{"formula": "indium", "case": "(100) thin film, approximately 8 Å thick, with Ag on the outermost In sites", "xc": "DFT (LDA)", "remark": "doubtful", "density of electronic states g(E) within roughly 0.2 eV on either side of the Fermi level [states/eV per atom]": 0.498}
{"formula": "pyrite-type PtBi2", "sg": "Pa-3", "xc": "DFT-r2SCAN", "volume per atom [Å3/atom]": 25.9, "experiment": "volume = 25.08 Å³/atom (diffraction)"}
{"formula": "Ta2PdSe6", "sg": "C2/m", "case": "sheet, 1 layer", "xc": "r2SCAN+D3(BJ)", "mean nearest-neighbor separation [Å]": 2.527, "height difference Δz between the highest and lowest atoms [Å]": 3.875, "lattice parameter along the a axis [Å]": 3.381, "b-axis lattice constant [Å]": 19.03}
{"formula": "N8O6Sc3Si6Y", "sg": "No. 8", "xc": "DFT (LDA)", "me* [m_e]": 1.08}